Simulation summary

Task: estimate the HSE12s result for ordered Sr0.25Ca0.75Ge (Cm, monoclinic).
Answer: DOS within ~0.2 eV of EF 0.336 states/eV per atom

Q: What does DFT (PBEsol) give for CuGa3P2Te2 (P-4m2, tetragonal)?
A: The computed Eg^dir is 0.281 eV.

Task: estimate the DFT (PBEsol) result for BaPtSnGe2 (Fmm2, orthorhombic).
Answer: atomic volume 22.9 A^3/atom

Q: What does DFT (PBEsol) give for Fe2BC (Amm2, orthorhombic)?
A: The magnetic moment per atom is 0.55 μB per atom.

Q: What does r2SCAN meta-GGA give for ZrTaNb2N4 (Pmm2)?
A: The computed band gap is 0.00 eV.

Q: What does DFT (PBEsol) give for YAu2Si2 (I4/mmm, tetragonal)?
A: The lowest optical-branch frequency at the BZ center (negative for an imaginary mode) is 53.98 cm-1.

Q: What does MVS give for SrAl2S2Se2 (Cccm)?
A: The mh* (harmonic average over directions) is 0.809 m_0.

Q: What does r2SCAN meta-GGA give for Sc2B2O4SeS (Cm) (on the lattice of Y2B2O4SeS)?
A: The computed Eg^dir is 2.389 eV.

Task: estimate the rVV10 result for SnPbGe2Te6 (P312, trigonal) (-1% biaxial strain parallel to (0001)).
Answer: atomic volume 33.3 A^3/atom

Q: What does SevenNet-l3i5 (machine-learned potential) give for TaNiPtZn (F222) (remark: doubtful: it relaxed to a cell whose proportions differ from the given one's by over 8%)?
A: The atomic volume is 14.5 A^3/atom.

Q: What does PBEsol+D3(BJ) give for Ca2Zn3 (P-3m1, trigonal)?
A: The ΔEf is -0.12 eV/atom.

Task: estimate the vdW-DF-cx result for lithium nitride (Pm-3m, cubic) (under uniaxial strain of +2% in the [001] direction).
Answer: atomic volume 15.3 A^3/atom
Experimentally, unstrained Li3N (P6/mmm) has a volume of 11.36 Å³/atom (diffraction).